Calculated properties

monoclinic Mg2ZnHgSSe3 (Pm)
functional: HSE06
mean electron effective mass: 0.15 m_e

tetragonal MgLi2SiSe4 (I-42m)
functional: r2SCAN
remark: doubtful
mean electron effective mass: 0.28 m_e

monoclinic Rb4RuO4 (C2/m), cell parameters taken from Cs4RuO4
functional: r2SCAN
mean electron effective mass: 5.37 m_e

monoclinic MgZnHg4Te6 (Cm)
functional: r2SCAN
mean electron effective mass: 0.03 m_e

orthorhombic Mg2AlSbN4 (Pmn2_1)
functional: PBEsol
mean electron effective mass: 0.22 m_e

trigonal PbCd2SeTe2 (P3m1)
functional: r2SCAN
remark: doubtful
mean electron effective mass: 0.23 m_e

tetragonal VAsO5 (P4/nmm), cell parameters taken from VPO5
functional: rev-vdW-DF2
remark: doubtful: two programs disagree under rev-vdW-DF2
mean electron effective mass: 1.76 m_e

triclinic C16H10HgN4O2 (P-1), P = 1 GPa
functional: rVV10
mean electron effective mass: 0.86 m_e

orthorhombic SrHfO3 (Cmcm), uniaxial strain ∥ [100]: -1%
functional: r2SCAN
mean electron effective mass: 0.55 m_e

In4Hf2GeO12 (P1)
functional: r2SCAN
mean electron effective mass: 0.30 m_e

rhombohedral Ba2TlNbO6 (R-3), uniaxial strain ∥ [0001]: -0.8%
functional: TASK
mean electron effective mass: 0.33 m_e

Mg2CdSn3O6 (Cm)
functional: PBEsol
mean electron effective mass: 0.29 m_e

tetragonal Na2TlNbO4 (I-42m), (110) plane strained biaxially by -1%
functional: HSE06
mean electron effective mass: 0.64 m_e

monoclinic C18H15NO2 (P2_1), P = 1.5 GPa
functional: optB88-vdW
mean electron effective mass: 2.15 m_e

hexagonal diamond Si (P6_3/mmc)
functional: sX-LDA
mean electron effective mass: 0.26 m_e
measured: Si (Fd-3m): electron mass 0.26 mₑ (a conductivity mass)

triclinic C3H5NTe2 (P-1)
functional: r2SCAN+D3(BJ)
mean electron effective mass: 1.14 m_e